First-principles data

## CrGaS2Cl2, sheet, on the lattice of CrGaS2Br2
RPBE results
electron affinity: 6.1 eV

## PbSi<sub>5</sub>C<sub>4</sub>Ge<sub>2</sub> [No. 146]
MACE-MPA-0 (machine-learned potential) results
elastic constant C44: 30.26 GPa
Poisson's ratio (Hill average): 0.327
longitudinal speed of sound in a polycrystal: 5.418 km/s
transverse speed of sound in a polycrystal: 2.746 km/s
elastic Debye temperature: 372.0 K

## Ni, ε<sub>biax</sub> = -1.5% in the (111) plane, all other strains zero
r²SCAN results
net moment: 0.7 μB/atom
measured: unstrained Ni (fcc, Fm-3m): saturation moment per atom 0.6 μB

## cubic CsPbF<sub>3</sub> [No. 221], uniaxial [001] strain of -0.75%
PBEsol results
density: 5.975 g/cm³
mean distance to the nearest neighbour: 2.593 Å
shortest distance from Pb to its first shell of neighbours: 2.384 Å
longest distance from Pb to its first shell of neighbours: 2.405 Å
mean transverse strain: 0.140 %
measured: unstrained CsPbF3 (Pm-3m): density 6 g/cm³

## MnPd<sub>4</sub> [No. 139]
PET-OMat-S (machine-learned potential) results
lowest optical phonon at the zone centre (negative if imaginary): 82.66 cm⁻¹

## SnTiSe<sub>4</sub> [No. 164], fixed SnGeSe<sub>4</sub> cell
PBE results
density of states within about 0.2 eV of the Fermi level: 0.145 states/eV per atom

## Pd2GeSi [Pmc21], +1% uniaxial strain along [001]
PBEsol results
lattice constant a: 3.489 Å
lattice constant b: 6.152 Å
lattice constant c: 5.676 Å
density: 8.548 g/cm³
mean distance to the nearest neighbour: 2.458 Å
shortest distance from Pd to its first shell of neighbours: 2.425 Å

## cubic TiF<sub>3</sub>
PBE results
net moment: 0.2 μB/atom

## AgScO<sub>2</sub> [No. 166]
PET-OMat-S (machine-learned potential) results
remark: without LO-TO splitting
top optical phonon: 508 cm-1

## Rb<sub>2</sub>NiTe<sub>2</sub> [No. 71], uniaxial strain ∥ [010]: +2%, transverse dimensions constant
PBE results
lowest optical phonon at the zone centre (negative if imaginary): 36.59 cm⁻¹

## MgZn<sub>2</sub>O<sub>3</sub> [No. 8], (001) in-plane biaxial strain of -2%
rigid-ion Morse (force field) results
energy relative to the unstrained cell: 5.342 meV/atom
mean in-plane stress, positive in tension: -3.777 GPa

## H<sub>2</sub>SO<sub>3</sub> [No. 1], fixed H<sub>2</sub>SeO<sub>3</sub> cell
r2SCAN+D3(BJ) results
calculated smallest direct gap: 6.016 eV

## PrMn<sub>9</sub>In<sub>2</sub> [No. 127]
PBE results
energy of formation: 0.1 eV/atom

## Mn3PtNi2Sb3 [P3m1]
LDA results
calculated band gap: 0.0 eV

## Li2TaVO6 [P4/m]
PET-OMAD-S (machine-learned potential) results
volume: 10 Å³/atom

## SrSnO<sub>3</sub> [No. 74], (001) in-plane biaxial strain of -4.5%
PBEsol results
remark: without LO-TO splitting
top optical phonon: 793 cm-1

## Pb<sub>5</sub>C<sub>4</sub>Ge [No. 160]
PBEsol results
energy of formation: 1.3 eV/atom

## Sn<sub>2</sub>Ge<sub>2</sub>SSe<sub>3</sub>, nanosheet, +0.5% in-plane biaxial strain
HSEsol results
calculated smallest direct gap: 1.575 eV

## TiCo<sub>2</sub>Al [No. 123], uniaxial [001] strain of -4.5%
PBEsol results
volume: 12 Å³/atom

## TiCoCl<sub>6</sub> [No. 146]
optB88-vdW results
net moment: 0.4 μB/atom

## TaWMo2P4 [Amm2], +1% biaxial strain in the (001) plane
r²SCAN results
lattice constant a: 3.285 Å
lattice constant b: 6.502 Å
lattice constant c: 11.20 Å
density: 9.445 g/cm³
mean distance to the nearest neighbour: 2.473 Å
shortest distance from P to its first shell of neighbours: 2.463 Å

## SnGe2Se3 [Cm]
PBE results
calculated smallest direct gap: 0.201 eV

## Ni<sub>4</sub>SiGeO<sub>8</sub> [No. 216], (001) in-plane biaxial strain of -4.5%
mBJ results
largest spin moment on one atom: 1.771 μB

## ordered RuGe<sub>0.5</sub>Si<sub>0.5</sub> [No. 4], at p = 1.5 GPa
PBE0@PBE results
remark: doubtful: the k-points may have missed a band edge, or a crossing of bands
calculated smallest direct gap: 0.998 eV
measured: RuGe0.5Si0.5 (alloy, P213) at ambient pressure: band gap 0.2 eV (electrical transport)

## NiSi [No. 59], (010) in-plane biaxial strain of +3.6%
PBEsol results
density of states within about 0.2 eV of the Fermi level: 0.296 states/eV per atom
mean Fermi velocity: 5.837 10⁵ m/s
energy relative to the unstrained cell: 16.61 meV/atom
mean in-plane stress, positive in tension: 5.013 GPa

## In<sub>2</sub>GaAlSb<sub>4</sub> [No. 115], uniaxial [001] strain of +3%
r²SCAN results
lattice constant a: 4.449 Å
lattice constant c: 13.11 Å
density: 5.206 g/cm³
mean distance to the nearest neighbour: 2.731 Å
shortest distance from Ga to its first shell of neighbours: 2.697 Å
longest distance from Ga to its first shell of neighbours: 2.697 Å

## BiNO<sub>4</sub> [No. 141]
PBE results
hole mass (harmonic mean over directions): 2.265 m_e

## MgSnO2 [P4mm]
vdW-DF-cx results
hole mass (harmonic mean over directions): 1.648 m_e

## ordered W<sub>0.75</sub>Mo<sub>0.25</sub>O<sub>3</sub> [No. 75]
PBE results
remark: doubtful
hole mass (harmonic mean over directions): 2.541 m_e

## HfTa<sub>2</sub> [No. 227]
WC+SOC results
density of states within about 0.2 eV of the Fermi level: 1.944 states/eV per atom

## monoclinic Bi<sub>2</sub>O<sub>3</sub>, (010) in-plane biaxial strain of -3%
r²SCAN results
hole mass (harmonic mean over directions): 1.185 m_e
energy relative to the unstrained cell: 13.86 meV/atom
mean in-plane stress, positive in tension: -4.371 GPa

## Li<sub>2</sub>TaNbO<sub>6</sub> [No. 146], uniaxial [1-100] strain of +3%
PBEsol results
volume: 11 Å³/atom